| Formula | Space group | System | Method | Remark | Result | experimental value |
|---|---|---|---|---|---|---|
| LaCrO₃ | R3̄c | - | DFT-HSE06 | - | total magnetic moment per atom 0.0 μB/atom | - |
| Nb₆MoPd | Cmmm | at 6 GPa | DFT-r2SCAN | - | DOS near E_F (about ±0.2 eV) 0.722 states/eV per atom | - |
| Ti₂WSi₃C₆ | P3m1 | - | DFT-PBEsol | - | DOS near E_F (about ±0.4 eV) 0.241 states/eV per atom | - |
| SiF4 | C2/c | - | DFT (LDA) | - | atomic volume 11 Å³/atom | SiF4 (I-43m): volume 15.83 Å³/atom (diffraction) |
| Al₈C₂S₇O | Cm | -0.75% biaxial strain in the (010) plane | DFT-HSE06 | - | atomic volume 18 Å³/atom | - |
| ScAg₂BiS₄ | P2/m | - | AK13 | - | optical absorption threshold at 10 per micron 2.233 eV; reflectivity at 589 nm 36.20 %; n at 589 nm 4.005; k (589 nm) 0.244; n at 193 nm 1.312; k (193 nm) 1.404 | - |
| Zr₂Pt₆B | Fm3̄m | - | MACE-MPA-0 (machine-learned potential) | - | atomic volume 16 Å³/atom | - |
| BaOsF₆ | R3̄m | at 10 GPa | DFT (LDA) | - | max. atomic spin moment m_s 1.520 Bohr magnetons | - |
| KLiTlAs | R3m | - | DFT-HSE06 | - | ΔH_f -0.5 eV/atom | - |
| wolframite-type InNbO₄ | - | +0.5% uniaxial strain along [010] | DFT-PBEsol | - | median optical transition energy 6.563 eV; energy relative to the unstrained structure 0.106 meV per atom; longitudinal stress in uniaxial tension (+) or compression (−) 0.740 GPa | - |
| GaIn₅P₃Sb₃ | Pmm2 | - | DFT-r2SCAN | - | atomic volume 29 Å³/atom | - |
| BaHfAs₂O₈ | P3̄m1 | - | CHGNet 0.3.0 (machine-learned potential) | - | C44 21.43 GPa; Poisson's ratio (Hill) 0.420; polycrystalline longitudinal elastic wave velocity v_l 3.709 km/s; v_t (polycrystal) 1.377 km/s; θ_D^el 180.7 K | - |
| Cr₂CuN | Pmmn | - | DFT-PBEsol | - | minimum optical phonon frequency ω_min at the Γ point (imaginary modes negative) 89.33 1/cm | - |
| V₂CSb | P6₃/mmc | - | OFR2 | - | ΔH_f -0.4 eV/atom | - |
| Pd₂FeCo | Imm2 | on the lattice of Mn2FeCo | DFT (LDA) | - | orbital magnetic moment of the most magnetic element 0.043 Bohr magnetons | - |
| La₂Cr₂C₃ | C2/m | - | SevenNet-l3i5 (machine-learned potential) | - | minimum optical phonon frequency ω_min at the Γ point (imaginary modes negative) 79.77 1/cm | - |
| Sr₃CaSe₄ | Pm3̄m | +1.12% shear strain between [110] and [001] | DFT (LDA) | - | energy relative to the unstrained structure 0.259 meV per atom; stress in shear 0.266 GPa | - |
| Mo2WPt6Cu3 | Cmmm | - | PET-OMat-S (machine-learned potential) | - | atomic volume 15 Å³/atom | - |
| Zr5Tl | Amm2 | - | PET-OMat-S (machine-learned potential) | - | ΔH_f 0.0 eV/atom | - |
| C₆H₂B₂Cl₂O₄ | P1̄ | at 2 GPa | TASK | - | calculated minimum direct band gap 4.136 eV | - |
| Cr₂S₃Se | P3m1 | -0.5% biaxial strain in the (0001) plane | PET-OMat-S+D3(BJ) (machine-learned potential) | - | energy relative to the unstrained structure 0.609 meV per atom; mean in-plane stress σ_∥ (positive = tensile) -1.245 GPa | - |
| PbCdSTe | R3m | at 1.5 GPa | DFT-PBEsol | - | atomic volume 26 Å³/atom | - |
| V₃Ru₂Fe₂ | C2/m | spins parallel | DFT-r2SCAN | doubtful | atomic volume 13 Å³/atom | - |
| Lu₄Sc₂RhO₁₂ | P1 | - | DFT-HSE06 | doubtful | effective mass of electrons 1.50 m0 | - |